Calculations on an isolated sheet of BiBr₆Sb with PET-OMAD-S (machine-learned potential) yield a softest optical mode frequency at q = 0 (negative if unstable) of 28.14 cm-1.
With rev-vdW-DF2, we obtain for MoSe₈W₃ in Pmm2, #25 a longest Se bond length in the first coordination shell of 2.546 Å.
Calculations on N₈Si₃Zr₃ in P-6, #174 with PET-OMat-S (machine-learned potential) yield an elastic tensor component C44 of 33.78 GPa, a Poisson's ratio from the Hill-averaged bulk and shear moduli of 0.371, a polycrystalline longitudinal sound velocity of 6.672 km/s, a transverse sound velocity v_t of the polycrystalline aggregate of 3.023 km/s and a Θ_D (elastic) of 422.9 K.
Calculations on LaO₆Sc₂Y in Cm, #8 (ε_biax = +2% in the (001) plane, all other strains zero) with DFT (LDA) (remark: doubtful) yield an orientationally averaged effective hole mass (harmonic average) of 2.946 m_0.
With HSE06@PBE, we obtain for AlGa₃O₆ in Cm, #8 (ε_biax = +3% in the (001) plane, all other strains zero) a calculated direct gap E_g,dir of 3.963 eV. Measurements on Al0.5Ga1.5O3 (alloy, monoclinic beta, C2/m) find a band gap of 5.15 eV (film, XPS energy loss onset).
Calculations on TlCdLaMoO6 in F-43m with AM05 yield a calculated E_g of 1.89 eV.
Calculations on CoPdSi₂ in P2₁/m, #11 with MACE-MPA-0 (machine-learned potential) yield a cell volume per atom of 13.1 Å^3/atom.
Calculations on MoS₃Se₃Sn₂ in Cm, #8 with r2SCAN+rVV10 yield a cell volume per atom of 23.7 Å^3/atom.